At the HSE06@PBE level, W3MoO12 (Pmm2) (+0.5% biaxial strain in the (010) plane) shows a theoretical E$_{g}$^dir of 1.994 eV.
At the r2SCAN0 level, Ga$_{2}$Te$_{3}$ (P6$_{1}$, #169) shows a theoretical E$_{g}$^dir of 2.296 eV.
According to HSE03, BeMg3S4 (I-42m) (on the lattice of BeCd3S4) has a theoretical E$_{g}$^dir of 4.070 eV and a harmonic average of the effective mass of holes over crystal directions of 0.648 m0.
At the optB88-vdW level, C$_{10}$H$_{18}$Br$_{2}$N$_{4}$S$_{2}$Sn (P-1, #2) (-1.2% [010] uniaxial strain) (remark: doubtful: the cell's symmetry or starting geometry may have kept it from a lower structure) shows a theoretical E$_{g}$^dir of 3.495 eV.
According to HSE06, Mg2Zn3S5 (Imm2) has a theoretical E$_{g}$^dir of 3.674 eV.
According to r2SCAN+D3(BJ), GaK$_{6}$BAs$_{4}$ (C2, #5) has a theoretical E$_{g}$^dir of 1.792 eV.
At the r2SCAN level, ScAg3As2O8 (C2/m) (+2.4% biaxial strain in the (100) plane) shows a theoretical E$_{g}$^dir of 1.589 eV.
According to HSE06+D3(BJ), Ca$_{6}$SO$_{2}$Br$_{6}$ (P-31m, #162) (at the lattice parameters of Ca$_{6}$SO$_{2}$Cl$_{6}$) has a theoretical E$_{g}$^dir of 4.652 eV, a harmonic average of the effective mass of holes over crystal directions of 0.618 m0, a G$_{VRH}$ of 27.54 GPa, a Hill Young's modulus E$_{H}$ of 71.47 GPa, an elastic tensor component C$_{11}$ of 96.30 GPa and an elastic tensor component C$_{12}$ of 40.60 GPa.
According to HSE06, RaPdCl6 (R-3m) has a theoretical E$_{g}$^dir of 2.070 eV and a harmonic average of the effective mass of holes over crystal directions of 1.708 m0.
According to GW (G0W0 from HSE06), BiAlSe (Pnma, #62) (at the lattice parameters of AlBiTe) has a theoretical E$_{g}$^dir of 1.992 eV and a median energy of optical excitations of 4.591 eV.
According to HSE06, BaMgF4 (Cmcm) (+3% uniaxial strain along [010], other dimensions held) has a theoretical E$_{g}$^dir of 9.057 eV, an E(ε) − E(0) of 2.175 meV/atom and a tension-positive uniaxial stress of 1.974 GPa. In the lab, unstrained BaMgF4 (Cmc21) shows an optical gap of 9.5 eV (absorption onset from transmission and excitation spectra).
According to HSE06@PBE, Ba2CdS3 (Pnma) (+1.8% shear strain between [100] and [001]) has a theoretical E$_{g}$^dir of 3.071 eV.
According to M06-SX, Na2CO3 (P63/mmc) (-1.5% biaxial strain in the (0001) plane, other dimensions held) has a theoretical E$_{g}$^dir of 5.347 eV.
According to HSE06+D3, H$_{6}$SeSBr$_{2}$ (R3m, #160) ((0001)-plane biaxial strain: +1%) has a theoretical E$_{g}$^dir of 5.520 eV.
At the B1WC level, GaAl6NAs6 (Cm) shows a theoretical E$_{g}$^dir of 1.183 eV.
At the DD-RSH-CAM level, Cs$_{4}$Li$_{2}$PBi (Amm2, #38) shows a theoretical E$_{g}$^dir of 1.489 eV and a median energy of optical excitations of 3.522 eV.